DFT results

With r²SCAN+rVV10, we obtain for Tl2ReI4Cl2 (C2/m, No. 12) a hole DOS effective mass of 2.3 m_e, a valence band effective density of states Nv at 300 K of 8.7e+19 per cm³ and a ΔE to next VB (same spin) of 0.07 eV.
Calculations on the magnesium indium fluoride MgIn2F4 (I4/mmm, No. 139) with r2SCAN meta-GGA yield a ⟨V_Bader⟩(Mg) of 4.3 Å³, a ⟨V_Bader⟩(In) of 27.5 Å³ and a ⟨V_Bader⟩(F) of 14.1 Å³.
With r2SCAN meta-GGA, we obtain for Ca6Pt3Ag intermetallic (P2_1/m, No. 11) a number of electrons in occupied 5d states per Pt atom of 9.5, an EF-referenced center of mass of the occupied Pt 5d partial DOS of -2.91 eV, a number of electrons in occupied 4d states per Ag atom of 9.9 and an EF-referenced center of mass of the occupied Ag 4d partial DOS of -5.27 eV.
Calculations on the sodium thallium gallium fluoride Na2TlGaF6 (R3, No. 146) with r2SCAN meta-GGA yield a formation energy from the elements of -2.76 eV atom⁻¹.
Calculations on Cu2NiGeTe4 (I-42m, No. 121) with r²SCAN+rVV10 yield a magnetic moment of 0.00 μ_B/atom.
With r²SCAN+rVV10, we obtain for AgIO3 (Pbca) a number of electrons in occupied 4d states per Ag atom of 9.9, a VBM-referenced center of mass of the occupied Ag 4d partial DOS of -1.60 eV, a number of electrons in occupied 5p states per I atom of 2.2, a VBM-referenced center of mass of the occupied I 5p partial DOS of -5.89 eV, a number of electrons in occupied 2p states per O atom of 4.9 and a VBM-referenced center of mass of the occupied O 2p partial DOS of -3.40 eV.
With r²SCAN+rVV10, we obtain for C3H6IN3S2 (C2/c, No. 15) a mean atomic volume of 13.2 A^3/atom. Experimentally, it has a volume of 13.44 Å³/atom (150 K, diffraction).
With r²SCAN+rVV10, we obtain for the lanthanum selenide La5Se7 (C2/m, No. 12) an imaginary part of the interband dielectric function at 3 eV of 2.2 and an imaginary part of the interband dielectric function at 5 eV of 8.7.
Calculations on the lanthanum gold oxide La4AuO7 (C2/m, No. 12) with r2SCAN meta-GGA yield a ⟨V_Bader⟩(La) of 18.6 Å³, a ⟨V_Bader⟩(Au) of 19.7 Å³ and a ⟨V_Bader⟩(O) of 13.8 Å³.
Calculations on the europium technetium oxide Eu2Tc2O7 (Fd-3m, No. 227) with r2SCAN meta-GGA yield a number of electrons in occupied 5d states per Eu atom of 1.0, an EF-referenced center of mass of the occupied Eu 5d partial DOS of -4.38 eV, a number of electrons in occupied 4f states per Eu atom of 6.4, an EF-referenced center of mass of the occupied Eu 4f partial DOS of -1.13 eV, a number of electrons in occupied 4d states per Tc atom of 4.7 and an EF-referenced center of mass of the occupied Tc 4d partial DOS of -3.86 eV.
With HSE06 hybrid DFT, we obtain for the iron cobalt boride FeCoB (Pnma, No. 62) a calculated band-gap energy of 0.00 eV.
Calculations on CeOS (P4/nmm) with r2SCAN meta-GGA yield a mean atomic volume of 16.7 A^3/atom.